Calculated properties

Sr2Ca2SiGe3N4 (No. 6) by HSEsol → computed bandgap 0.00 eV
CdZnSe2 (No. 31) by r2SCAN meta-GGA → computed bandgap 1.30 eV [experimental value: CdZnSe2 (alloy, F-43m): band gap = 2.1 eV (experimental value quoted from Adachi's 2009 compilation)]
La4Zn8InGa3 (No. 42) by DFT (PBEsol) → computed bandgap 0.00 eV
Pd2AsTe (11-20) (No. 187), 7.9 Å film by optB86b-vdW → computed bandgap 0.00 eV